DFT results

Formula  Symmetry  Theory  Volume per atom [A^3/atom]  observed
Hf₂In₂O₇  C2/m  DFT (PBEsol)  15.0  -
stannite copper zinc tin sulphide  -  HSE06 hybrid DFT  20.1  Cu2ZnSnS4 (I-4): volume = 20.02 Å³/atom (293 K, diffraction)